{"compound": "ZrIrCuAl", "space_group": "F4̄3m, no. 216", "method": "DFT-r2SCAN", "length of lattice vector a [Å]": 6.289}
{"compound": "ordered Ga₀.₇Al₀.₃", "space_group": "C2/m, no. 12", "method": "DFT-PBEsol", "length of lattice vector a [Å]": 15.30, "unit-cell parameter b [Å]": 3.929, "cell length c [Å]": 5.888, "ρ [g cm⁻³]": 5.526, "average nearest-neighbour interatomic distance [Å]": 2.808, "conventional unit cell angle β [degrees]": 104.9}
{"compound": "Fe2GeSi", "space_group": "P4/mmm", "method": "DFT-PBEsol", "length of lattice vector a [Å]": 2.790, "cell length c [Å]": 5.615, "ρ [g cm⁻³]": 8.070, "average nearest-neighbour interatomic distance [Å]": 2.407, "minimum distance between any two atoms [Å]": 2.392}
{"compound": "Ti2NbC2N", "space_group": "I4mm", "method": "DFT-r2SCAN", "length of lattice vector a [Å]": 3.081, "cell length c [Å]": 13.07, "ρ [g cm⁻³]": 6.063, "average nearest-neighbour interatomic distance [Å]": 2.127, "minimum distance between any two atoms [Å]": 2.088}
{"compound": "MoReS₂Te₂", "space_group": "P3m1, no. 156", "system": "Nb substituting for Re (site 1 of 2), on 1 of 6 sublattice sites", "method": "r²SCAN+D3(BJ)", "length of lattice vector a [Å]": 3.341, "cell length c [Å]": 26.41, "average nearest-neighbor distance at the 3-coordinate dopant site [Å]": 2.465, "per-atom volume change ΔV/V0 [%]": 0.933}
{"compound": "CsLiSeO₄", "space_group": "F4̄3m, no. 216", "method": "DFT-HSE06", "length of lattice vector a [Å]": 8.164, "ρ [g cm⁻³]": 3.453, "average nearest-neighbour interatomic distance [Å]": 1.924, "minimum distance between any two atoms [Å]": 1.630}
{"compound": "Fe2O3", "system": "(100) film, about 10 Å thick", "method": "DFT-PBEsol", "length of lattice vector a [Å]": 4.804, "unit-cell parameter b [Å]": 4.927, "average nearest-neighbour interatomic distance [Å]": 1.846, "distance between the outermost atomic planes [Å]": 9.086}
{"compound": "BiSeI", "space_group": "P21/m", "system": "Br substituting for I, 1 in 8", "method": "r²SCAN+D3(BJ)", "length of lattice vector a [Å]": 6.763, "unit-cell parameter b [Å]": 4.213, "cell length c [Å]": 7.504, "average nearest-neighbor distance at the 3-coordinate dopant site [Å]": 3.115, "per-atom volume change ΔV/V0 [%]": -1.252}
{"compound": "ordered In₀.₁₂₅Ga₀.₃₇₅Al₀.₅P", "space_group": "P1, no. 1", "system": "Zn substituting for Ga (site 2 of 3), on 1 of 6 sublattice sites", "method": "DFT-r2SCAN", "length of lattice vector a [Å]": 3.888, "unit-cell parameter b [Å]": 8.752, "cell length c [Å]": 10.32, "average nearest-neighbor distance at the 4-coordinate dopant site [Å]": 2.363, "per-atom volume change ΔV/V0 [%]": -0.172}
{"compound": "LuCu₆O₈", "space_group": "I4/mmm, no. 139", "system": "Se substituting for O, on 1 of 16 sublattice sites", "method": "DFT-r2SCAN", "length of lattice vector a [Å]": 6.601, "cell length c [Å]": 9.361, "average nearest-neighbor distance at the 3-coordinate dopant site [Å]": 2.199, "per-atom volume change ΔV/V0 [%]": 5.679}
{"compound": "WP₂ (tungsten diphosphide)", "space_group": "Cmc2₁, no. 36", "system": "C substituting for P (5-fold site), 4.17% C doping", "method": "DFT-r2SCAN", "length of lattice vector a [Å]": 3.174, "unit-cell parameter b [Å]": 11.11, "cell length c [Å]": 4.956, "average distance from the impurity site to its closest neighbour [Å]": 1.879, "per-atom volume change ΔV/V0 [%]": -1.569}
{"compound": "Hf3TiPd2", "space_group": "P4mm", "method": "DFT-r2SCAN", "length of lattice vector a [Å]": 3.235, "cell length c [Å]": 10.58}
{"compound": "In₃Al₄P₆As", "space_group": "Cm, no. 8", "method": "DFT-r2SCAN", "length of lattice vector a [Å]": 13.31, "unit-cell parameter b [Å]": 4.019, "cell length c [Å]": 12.08}
{"compound": "YRh₃P", "space_group": "I4mm, no. 107", "system": "Ag substituting for Rh (12-fold site), on 1 of 15 sublattice sites", "method": "DFT-r2SCAN", "length of lattice vector a [Å]": 3.978, "cell length c [Å]": 10.45, "average nearest-neighbor distance at the 2-coordinate dopant site [Å]": 2.537, "per-atom volume change ΔV/V0 [%]": 1.222}
{"compound": "Ca₃AsClBr₂", "space_group": "P4/mmm, no. 123", "system": "Sb substituting for As, on 1 of 4 sublattice sites", "method": "DFT-r2SCAN", "length of lattice vector a [Å]": 5.876, "cell length c [Å]": 5.983, "average nearest-neighbor distance at the 6-coordinate dopant site [Å]": 3.041, "per-atom volume change ΔV/V0 [%]": 2.412}
{"compound": "Ta₃Pt₄", "system": "(110)-oriented slab, with a thickness of about 7 Å", "method": "DFT-PBEsol", "length of lattice vector a [Å]": 4.741, "unit-cell parameter b [Å]": 20.21, "average nearest-neighbour interatomic distance [Å]": 2.646, "distance between the outermost atomic planes [Å]": 4.741}
{"compound": "Pd₄Au₃In₂", "space_group": "C2/m, no. 12", "method": "DFT-r2SCAN", "length of lattice vector a [Å]": 8.489, "unit-cell parameter b [Å]": 4.228, "cell length c [Å]": 8.575, "ρ [g cm⁻³]": 13.67, "average nearest-neighbour interatomic distance [Å]": 2.776, "conventional unit cell angle β [degrees]": 100.4}
{"compound": "alpha-ditantalum carbide", "system": "Re substituting for Ta, on 1 of 18 sublattice sites", "method": "DFT-r2SCAN", "length of lattice vector a [Å]": 3.103, "cell length c [Å]": 4.915, "average nearest-neighbor distance at the 3-coordinate dopant site [Å]": 2.147, "per-atom volume change ΔV/V0 [%]": -0.986}
{"compound": "Fe₂B (iron hemiboride)", "space_group": "I4/mcm, no. 140", "system": "Cu substituting for Fe, on 1 of 16 sublattice sites", "method": "DFT-PBEsol", "length of lattice vector a [Å]": 4.991, "cell length c [Å]": 4.166, "average nearest-neighbor distance at the 15-coordinate dopant site [Å]": 2.472, "per-atom volume change ΔV/V0 [%]": 0.487}
{"compound": "La3Mn2Sb3O14", "space_group": "R-3m", "method": "DFT-r2SCAN", "length of lattice vector a [Å]": 7.559, "cell length c [Å]": 17.79, "ρ [g cm⁻³]": 6.317, "average nearest-neighbour interatomic distance [Å]": 2.045, "average distance between Mn and its 2 nearest neighbours [Å]": 2.092, "measured": "a = 7.539, c = 17.789 Å (295 K, X-ray powder diffraction)"}
{"compound": "Ba₄O₃", "space_group": "P4̄3m, no. 215", "system": "P substituting for O, on 1 of 12 sublattice sites", "method": "DFT-r2SCAN", "length of lattice vector a [Å]": 6.122, "average nearest-neighbor distance at the 4-coordinate dopant site [Å]": 3.019, "per-atom volume change ΔV/V0 [%]": 3.015}
{"compound": "Be₁₂Ti", "space_group": "C2/m, no. 12", "method": "DFT-r2SCAN", "length of lattice vector a [Å]": 8.420, "unit-cell parameter b [Å]": 7.324, "cell length c [Å]": 4.153}
{"compound": "BaLaAuTe₃", "space_group": "Cmcm, no. 63", "system": "Mn substituting for Au, on 1 of 6 sublattice sites", "method": "DFT-r2SCAN", "length of lattice vector a [Å]": 4.576, "unit-cell parameter b [Å]": 15.23, "cell length c [Å]": 11.91, "average nearest-neighbor distance at the 4-coordinate dopant site [Å]": 2.727, "per-atom volume change ΔV/V0 [%]": 0.337}
{"compound": "H₄CdCN₂OCl₂", "space_group": "P1̄, no. 2", "system": "Te substituting for Cl (2-fold site), on 1 of 8 sublattice sites", "method": "r²SCAN+D3(BJ)", "length of lattice vector a [Å]": 3.844, "unit-cell parameter b [Å]": 7.890, "cell length c [Å]": 9.734, "average distance from the impurity site to its closest neighbour [Å]": 2.557, "per-atom volume change ΔV/V0 [%]": 1.801}
{"compound": "orthorhombic barium titanium oxide", "system": "Zr substituting for Ti, 12.5% Zr doping", "method": "DFT-HSE06", "length of lattice vector a [Å]": 3.976, "unit-cell parameter b [Å]": 5.733, "cell length c [Å]": 5.764, "average nearest-neighbor distance at the 6-coordinate dopant site [Å]": 2.094, "per-atom volume change ΔV/V0 [%]": 1.533}
{"compound": "TlSe-type InGaTe2", "space_group": "I4/mcm", "system": "Sb substituting for Ga, 1 in 8", "method": "DFT-r2SCAN", "length of lattice vector a [Å]": 8.538, "cell length c [Å]": 6.912, "average nearest-neighbor distance at the 4-coordinate dopant site [Å]": 2.942, "per-atom volume change ΔV/V0 [%]": 1.790}
{"compound": "AlSb (aluminium antimonide)", "space_group": "F4̄3m, no. 216", "system": "Cl substituting for Sb, on 1 of 16 sublattice sites", "method": "DFT-r2SCAN", "length of lattice vector a [Å]": 6.174, "average nearest-neighbor distance at the 4-coordinate dopant site [Å]": 2.711, "per-atom volume change ΔV/V0 [%]": -0.137}
{"compound": "MnCoGe", "space_group": "P6̄2m, no. 189", "method": "DFT-PBEsol", "length of lattice vector a [Å]": 6.088, "cell length c [Å]": 3.494, "ρ [g cm⁻³]": 8.282, "average nearest-neighbour interatomic distance [Å]": 2.388, "minimum distance between any two atoms [Å]": 2.314}
{"compound": "TiCoSi", "space_group": "P31m", "method": "DFT-r2SCAN", "length of lattice vector a [Å]": 5.970, "cell length c [Å]": 3.705}
{"compound": "Zr2Ti2Cr3N7", "space_group": "R3m", "system": "C substituting for N (site 1 of 7), 14.3% C", "method": "DFT-r2SCAN", "length of lattice vector a [Å]": 3.077, "cell length c [Å]": 51.79, "average nearest-neighbor distance at the 6-coordinate dopant site [Å]": 2.154, "per-atom volume change ΔV/V0 [%]": 1.160}
{"compound": "La₅Si₃O", "space_group": "Fmmm, no. 69", "method": "DFT-r2SCAN", "length of lattice vector a [Å]": 11.50, "unit-cell parameter b [Å]": 11.50, "cell length c [Å]": 14.25}
{"compound": "MgRh₂Pt", "space_group": "P4/mmm, no. 123", "system": "Pb substituting for Mg, on 1 of 8 sublattice sites", "method": "DFT-r2SCAN", "length of lattice vector a [Å]": 3.900, "cell length c [Å]": 3.880, "average nearest-neighbor distance at the 12-coordinate dopant site [Å]": 2.795, "per-atom volume change ΔV/V0 [%]": 1.627}